When B2NP in R3m is calculated with DFT-PBEsol, the volume is 8.7 Å³/atom.

We ran RPBE on monoclinic NaOH in P21/m (remark: doubtful: it relaxed to a cell whose proportions differ from the given one's by over 8%) and found that its volume is 12.5 Å³/atom. Measurements on it find a volume of 10.98 Å³/atom (diffraction).

When NiCuAl in P3m1, trigonal is calculated with PET-OMat-S (machine-learned potential), the volume is 12.4 Å³/atom.

When Y2TaNbO8 in Immm is calculated with MACE-MPA-0 (machine-learned potential), the volume is 13.7 Å³/atom.

When Rb$_{2}$SbCl$_{6}$ in Fm$\bar{3}$m, cubic is calculated with r2SCAN+rVV10, the volume is 28.2 Å³/atom. Experimentally, it has a volume of 28.96 Å³/atom (293 K, diffraction).

We ran GFN1-xTB (tight binding) on ordered Si$_{0.5}$Ge$_{0.5}$ in Iba2, orthorhombic and found that its volume is 21.3 Å³/atom.

When In$_{5}$GaAl$_{2}$Sb$_{8}$ in Imm2, orthorhombic is calculated with DFT (LDA), the volume is 31.6 Å³/atom.

We ran MACE-MPA-0 (machine-learned potential) on ScInO3 in R32 and found that its volume is 12.6 Å³/atom.

When Li$_{2}$TaNbO$_{6}$ in C2, monoclinic is calculated with DFT-PBEsol, the volume is 11.9 Å³/atom.

When B4PN3 in Cm is calculated with MACE-MPA-0 (machine-learned potential), the volume is 7.5 Å³/atom.

When AuCuSnBi in P3m1, trigonal is calculated with DFT-PBE, the volume is 22.9 Å³/atom.

We ran DFT-PBEsol on GeSiCSn in R3m and found that its volume is 18.4 Å³/atom.